DFT results

Within LDA, W<sub>2</sub>NbS<sub>3</sub>Se<sub>3</sub> (Cm, No. 8) is found to have a density of electronic states g(E) within roughly 0.2 eV on either side of the Fermi level of 0.339 states/eV per atom.
Sr6S5 (C2/m) was studied in HISS, where its computed bandgap energy equals 0.8 eV.
Within OFR2, Ta<sub>2</sub>W<sub>2</sub>S<sub>7</sub>Se (P3m1, No. 156) is found to have a density of electronic states g(E) within roughly 0.4 eV on either side of the Fermi level of 0.438 states/eV per atom.
Within r²SCAN, PtAl (P4/nmm, No. 129) is found to have a density of electronic states g(E) within roughly 0.4 eV on either side of the Fermi level of 0.264 states/eV per atom.
CaRh<sub>2</sub>GaGe (I4mm, No. 107) was studied in optB86b-vdW, where its density of electronic states g(E) within roughly 0.2 eV on either side of the Fermi level equals 0.419 states/eV per atom.
WRuCu<sub>2</sub> (I4/mmm, No. 139) was studied in MACE-MPA-0 (machine-learned potential), where its bulk modulus B equals 237 GPa.
Within r²SCAN, Sn2SSe (R-3m) is found to have a density of 5.598 g/cc, an average nearest-neighbor distance of 2.937 Å, a unit cell dimension a of 4.184 Å, a c-axis length of 20.45 Å and an average of the 6 shortest interatomic distances from the Sn site of 2.957 Å.
dolomite (CaMgC<sub>2</sub>O<sub>6</sub>) was studied in HSE06, where its computed minimum direct energy gap equals 7.635 eV.
Within MACE-MPA-0 (machine-learned potential), Au (Fm-3m, No. 225) (ε_[110] = +2%, uniaxial) is found to have an atomic volume of 18 Å³/atom. When unstrained Au (Fm-3m) is measured, the volume is 16.96 Å³/atom (diffraction).
ZnAl<sub>2</sub>SnBi<sub>4</sub> (I-42m, No. 121) was studied in PBEsol, where its c<sub>33</sub> equals 58.58 GPa, its c<sub>44</sub> equals 25.30 GPa, its polycrystalline Poisson's ratio ν (Hill average) equals 0.301, its aggregate compressional wave velocity V<sub>P</sub> equals 3.148 km/s, its aggregate shear-wave velocity V<sub>S</sub> equals 1.680 km/s and its elastic Debye temperature θ<sub>D</sub> equals 174.0 K.
Within PBEsol, HfPd<sub>2</sub>P<sub>2</sub> (P-3m1, No. 164) is found to have a resistivity ρ at 300 K of 21 micro-ohm cm.
Within r²SCAN, GeSe<sub>2</sub> (I-42d, No. 122) (ε<sub>biax</sub> = +3% in the (110) plane) is found to have a strain along the (110) plane normal of -2.735 %.
Pd2AuGaSn (P3m1) was studied in r²SCAN, where its atomic volume equals 18 Å³/atom.
MgLaSn (P4/nmm, No. 129) was studied in MACE-MPA-0 (machine-learned potential), where its minimum optical phonon frequency ω<sub>min</sub> at the Γ point (imaginary modes negative) equals 51.32 cm^-1.
TiRu3Al2 (Cmmm) was studied in BEEF-vdW, where its density of electronic states g(E) within roughly 0.2 eV on either side of the Fermi level equals 0.761 states/eV per atom.
Al<sub>4</sub>GaN<sub>3</sub>O<sub>3</sub> (Pmm2, No. 25) was studied in r²SCAN, where its average electron effective mass equals 0.35 m_e.